1. Ti₆HfC₂N₅ in R3m, No. 160, ε_biax = -3.6% in the (0001) plane: PBEsol out-of-plane strain normal to (0001) 2.505 %
2. TiSi₃O₈ in R-3m, No. 166, R-3m site ordering, fraction of unlike pairs = 38%: SevenNet-0+D3(BJ) (machine-learned potential) E_form -2.84 eV/atom
3. Ca₂PI in R-3m, No. 166, [11-20] axis strained uniaxially by +1.2%: PBE (remark: doubtful) effective mass of electrons 0.49 m0
4. CuAgN in P-6m2, No. 187: PBEsol (remark: without LO-TO splitting) top zone-centre optical mode 544 cm^-1
5. BaIn2 in P4/nmm, -4.5% uniaxial strain along [110]: PET-OMAD-S (machine-learned potential) strain energy per atom 9.942 meV/atom, uniaxial stress (tension positive) -2.264 GPa
6. Cd₅MgS₆ in Cm, No. 8: PBE harmonic average of the effective mass of holes over crystal directions 0.450 m0
7. Mo₂NbTa in Pmmm, No. 47, strained +1.5% in shear between [010] and [001]: LDA density of states within about 0.2 eV of the Fermi energy 0.615 states/eV per atom, average Fermi velocity 7.231 10⁵ m/s, strain energy per atom 1.226 meV/atom, tangential stress 1.733 GPa
8. B1 caesium fluoride, ε_biax = +1.5% in the (001) plane: LDA theoretical band gap 5.05 eV; vs experiment: unstrained CsF (rocksalt, Fm-3m): band gap 9.9 eV
9. Ge₃Si₅ in Amm2, No. 38, uniaxial [010] strain of -2.4%, laterally clamped: LDA strain energy per atom 6.889 meV/atom, uniaxial stress (tension positive) -4.500 GPa
10. YLa₅O₉ in P3m1, No. 156, ε_biax = +1.5% in the (11-20) plane: PBE volume per atom 16.4 Å3/atom
11. In₄ZnHgO₈ in F-43m, No. 216: SevenNet-0 (machine-learned potential) arithmetic mean of the Voigt and Reuss shear moduli 40.08 GPa, polycrystalline Young's modulus (Hill) 108.7 GPa, elastic constant C11 163.3 GPa, elastic constant C12 106.8 GPa, elastic constant C44 50.68 GPa, Poisson's ratio (Voigt–Reuss–Hill average) 0.356
12. BaMnO3 in P63mc, -0.75% biaxial strain in the (0001) plane: PBEsol net spin moment 0.60 μ_B/atom
13. HgCdTe₂ in P3m1, No. 156, under an applied pressure of 1.5 GPa: Stillinger-Weber (force field) volume per atom 32.7 Å3/atom
14. PbCu₂O₂ in C2/c, No. 15, strained +4.5% in shear between [100] and [010]: PBE (remark: doubtful) harmonic average of the effective mass of holes over crystal directions 1.528 m0
15. Pb₄SSeTe₂ in Pmm2, No. 25: LDA volume per atom 28.9 Å3/atom
16. Al₃AsSb₂ in P3m1, No. 156: PET-OMat-S (machine-learned potential) (remark: without LO-TO splitting) top zone-centre optical mode 351 cm^-1
17. NbTaAl₂O₈ in Pnc2, No. 30, ε_biax = -0.75% in the (100) plane: r2SCAN strain energy per atom 1.732 meV/atom, ⟨σ∥⟩ (tension positive) -3.442 GPa
18. Al₂NP in P3m1, No. 156: RPBE+D3 volume per atom 15.2 Å3/atom
19. MnFe2 in Fmmm, -1.5% biaxial strain in the (001) plane: PBE density of states within about 0.2 eV of the Fermi energy 1.087 states/eV per atom, average Fermi velocity 3.073 10⁵ m/s, spin polarisation of the electronic states near the Fermi level 49.09 %, maximum site-projected spin moment 2.226 μ_B, strain energy per atom 8.178 meV/atom, ⟨σ∥⟩ (tension positive) -6.176 GPa
20. MnPdCo2 in P4mm: r2SCAN density of states within about 0.2 eV of the Fermi energy 0.788 states/eV per atom, spin polarisation of the electronic states near the Fermi level -52.79 %, maximum site-projected spin moment 3.688 μ_B
21. Zr₂CaBaO₆ in Fm-3m, No. 225: r2SCAN (remark: without LO-TO splitting) top zone-centre optical mode 844 cm^-1
22. TaTiCSi in R3m, No. 160: WC density of states within about 0.2 eV of the Fermi energy 0.607 states/eV per atom, average Fermi velocity 4.283 10⁵ m/s
23. AgNiAl2 in R3m: EAM (force field) (remark: doubtful: it relaxed to a cell whose proportions differ from the given one's by over 8%) arithmetic mean of the Voigt and Reuss shear moduli 36.17 GPa, polycrystalline Young's modulus (Hill) 97.51 GPa, elastic constant C11 168.1 GPa, elastic constant C12 86.85 GPa, elastic constant C13 74.74 GPa, elastic constant C33 155.8 GPa
24. Ge₂Al₂Se₅ in P-3m1, No. 164: LDA (remark: without LO-TO splitting) top zone-centre optical mode 354 cm^-1
25. Ni₃Co₃Fe₂ in P4mm, No. 99, (110) in-plane biaxial strain of +4.5%, no out-of-plane cell relaxation: EAM (force field) strain energy per atom 45.24 meV/atom, ⟨σ∥⟩ (tension positive) 12.72 GPa
26. V₄HfS₅Se₅ in P3m1, No. 156, under an applied pressure of 2 GPa: PBE+D3(BJ) volume per atom 17.7 Å3/atom
27. ZrHfSe₄ in Pc, No. 7, ε_biax = +1% in the (010) plane: PBE maximum first-shell Zr–neighbour separation r_max 2.874 Å, out-of-plane strain normal to (010) -0.643 %
28. PtCoFe in C2/m, No. 12, ε_biax = +3% in the (100) plane: MACE-MPA-0 (machine-learned potential) volume per atom 13.7 Å3/atom
29. lead hafnium oxide in Pnma, No. 62: SevenNet-0 (machine-learned potential) volume per atom 14.1 Å3/atom; vs experiment: PbHfO3 (Pbam): volume 14.10 Å³/atom (100 K, diffraction)
30. La₂MgP₂Te in P-6m2, No. 187: optB88-vdW volume per atom 34.5 Å3/atom
31. InScN₂ in R-3m, No. 166: PBEsol unit-cell edge length a 3.248 Å, lattice parameter c 15.55 Å, crystal density 6.582 g/cm^3, mean NN distance 2.261 Å, shortest In–X distance (X in the first shell) 2.319 Å, maximum first-shell In–neighbour separation r_max 2.319 Å
32. Al₃GaP₂As₂ in Pm, No. 6, uniaxial [001] strain of +2.4%, laterally clamped: GLLB-SC theoretical band gap 2.00 eV